With MS-PBEl, we obtain for orthorhombic SnHf2O (#43) (at 2 gigapascals) a density of states within about 0.2 eV of the Fermi level of 0.270 states/eV per atom.
Calculations on In4SnC2Se (P-6m2) with TM yield a density of states within about 0.2 eV of the Fermi level of 0.227 states/eV per atom.
With BEEF-vdW, we obtain for monoclinic Cu3Au2Ca2 (#12) (under uniaxial strain of +2.4% in the [001] direction, other dimensions fixed) a density of states within about 0.2 eV of the Fermi level of 0.317 states/eV per atom.
Calculations on tetragonal Al2Ni3Co (#99) with DFT-LDA yield a density of states within about 0.2 eV of the Fermi level of 1.044 states/eV per atom and a largest spin moment on one atom of 0.062 μB.
With HSE06 hybrid DFT, we obtain for monoclinic PtRh6 (#12) (under uniaxial strain of +1.6% in the [010] direction, other dimensions fixed) a density of states within about 0.2 eV of the Fermi level of 0.912 states/eV per atom, an energy relative to the unstrained cell of 4.904 meV/atom and a uniaxial stress, positive in tension of 7.019 GPa.
With GAM, we obtain for LaPdInGa2 (Imm2) (+4.5% biaxial strain in the (100) plane, other dimensions held) a density of states within about 0.2 eV of the Fermi level of 0.606 states/eV per atom.
Calculations on tetragonal Bi4Hf5 (#87) (+1.6% biaxial strain parallel to (001), zero out-of-plane strain) with r2SCAN meta-GGA yield a density of states within about 0.2 eV of the Fermi level of 0.887 states/eV per atom, an energy relative to the unstrained cell of 5.004 meV/atom and a mean in-plane stress, positive in tension of 1.911 GPa.
Calculations on tetragonal LaCaSe2 (#123) (+1.5% biaxial strain parallel to (001), zero out-of-plane strain) with DFT (PBEsol) yield a density of states within about 0.2 eV of the Fermi level of 0.361 states/eV per atom, a mean Fermi velocity of 6.753 10⁵ m/s, an energy relative to the unstrained cell of 5.897 meV/atom and a mean in-plane stress, positive in tension of 2.435 GPa.
Calculations on Ta6Sn2As (P-62m) with HSE06 hybrid DFT yield a density of states within about 0.2 eV of the Fermi level of 0.650 states/eV per atom.
Calculations on D022 vanadium trialuminide with DFT-LDA yield a density of states within about 0.2 eV of the Fermi level of 0.247 states/eV per atom and a mean Fermi velocity of 2.060 10⁵ m/s.
With SOGGA11, we obtain for tetragonal RuV7 (#139) (under uniaxial strain of -4.5% in the [001] direction, other dimensions fixed) a density of states within about 0.2 eV of the Fermi level of 1.115 states/eV per atom, an energy relative to the unstrained cell of 28.80 meV/atom and a uniaxial stress, positive in tension of -14.47 GPa.
Calculations on A15 columbium with DFT (PBEsol) yield a density of states within about 0.2 eV of the Fermi level of 1.441 states/eV per atom, a shear modulus (Hill average) of 3.34 GPa, a Young's modulus (Hill average) of 9.94 GPa, an elastic constant C11 of 195.9 GPa, an elastic constant C12 of 168.2 GPa and an elastic constant C44 of 0.50 GPa. In experiments on Nb (Im-3m), the shear modulus is 37.1 GPa (polycrystal, ultrasonic interferometry) and the Young's modulus is 103 GPa (wire).